First-principles data

Q: What does N12-SX give for monoclinic ordered ZnS0.75Te0.125Se0.125 in Pm, No. 6?
A: The theoretical smallest direct gap is 1.874 eV.

Task: estimate the DSH result for ZrSb2O6F2 in P-3m1.
Answer: theoretical smallest direct gap 5.542 eV

Task: estimate the rVV10 result for triclinic C50H60N4S2 in P-1, No. 2 (remark: doubtful: the cell isn't fully relaxed).
Answer: theoretical smallest direct gap 0.600 eV

Task: estimate the GGA-PBEsol result for tetragonal KCuC2 in P4/mmm, No. 123.
Answer: theoretical smallest direct gap 1.819 eV

Task: estimate the HSE06+D3 result for trigonal Ti3PtS8 in P-3m1, No. 164 (at the lattice parameters of Hf3PtS8).
Answer: theoretical smallest direct gap 1.248 eV

Task: estimate the HSE result for orthorhombic Cu2HgSnS2Te2 in Fmm2, No. 42 (remark: doubtful).
Answer: theoretical smallest direct gap 0.313 eV

Q: What does HSE give for orthorhombic Rb2PdF3Cl in Amm2, No. 38?
A: The theoretical smallest direct gap is 3.672 eV.

Task: estimate the HSE result for hexagonal BaGe3O4 in P-62c, No. 190 (biaxial ε∥ = +0.8%, (10-10) plane).
Answer: theoretical smallest direct gap 3.126 eV

Task: estimate the DD-PBE0 result for cubic Li6PO5I in F-43m, No. 216.
Answer: theoretical smallest direct gap 8.310 eV

Task: estimate the r2SCANh result for cubic Ba2TlNbO6 in Fm-3m, No. 225.
Answer: theoretical smallest direct gap 3.845 eV

Q: What does TM give for GaAl4P4As in R3m (+3.6% shear strain between [0001] and [11-20]) (remark: doubtful: the cell isn't fully relaxed)?
A: The theoretical smallest direct gap is 2.047 eV.

Task: estimate the GGA-PBEsol result for trigonal CdHgZnS3 in P3m1, No. 156.
Answer: theoretical smallest direct gap 0.474 eV

Task: estimate the SCAN0 result for BaMgF4 in Cmcm (+1% uniaxial strain along [010]).
Answer: theoretical smallest direct gap 10.40 eV
In the lab, unstrained BaMgF4 (Cmc21) shows an optical gap of 9.5 eV (absorption onset from transmission and excitation spectra).

Task: estimate the r²SCAN result for thortveitite-type Sc2Ge2O7 in C2/m, No. 12 (3 GPa).
Answer: theoretical smallest direct gap 5.209 eV

Task: estimate the r2SCANh result for orthorhombic CSe2 in Pbcn, No. 60.
Answer: theoretical smallest direct gap 2.884 eV

Q: What does r²SCAN give for cubic CoAl in P213, No. 198 (remark: doubtful: the gap is so narrow that the bands may be crossed or inverted)?
A: The theoretical smallest direct gap is 0.053 eV.

Task: estimate the mBJ result for KHCl2 in P21/m.
Answer: theoretical smallest direct gap 7.756 eV

Q: What does LDA give for monoclinic C6F4I2 in P21/c, No. 14?
A: The theoretical smallest direct gap is 2.662 eV.

Task: estimate the HSE result for monoclinic Y3ScGa4O12 in Pm, No. 6.
Answer: theoretical smallest direct gap 5.849 eV, shear modulus (Hill average) 91.82 GPa, Young's modulus (Hill average) 239.2 GPa, Poisson's ratio (Hill average) 0.302, longitudinal speed of sound in a polycrystal 7.310 km/s and transverse speed of sound in a polycrystal 3.891 km/s

Task: estimate the WC result for tetragonal ordered Zr0.5Ti0.5PdSi in P-4m2, No. 115.
Answer: theoretical smallest direct gap 0.771 eV

Q: What does HSE give for RbTaP2O8 in C2/m (+1.5% uniaxial strain along [001], other dimensions held)?
A: The theoretical smallest direct gap is 5.129 eV.

Q: What does DD-RSH-CAM give for orthorhombic ordered Cd0.2Zn0.8S0.4Se0.6 in Imm2, No. 44 (biaxial ε∥ = -3%, (100) plane)?
A: The theoretical smallest direct gap is 2.987 eV.

Q: What does r2SCAN0 give for monoclinic CH7N7O4 in Pc, No. 7 (biaxial ε∥ = +3.6%, (001) plane)?
A: The theoretical smallest direct gap is 4.979 eV.

Task: estimate the DSH result for triclinic C8H26Al2N4 in P-1, No. 2 (6 GPa).
Answer: theoretical smallest direct gap 7.044 eV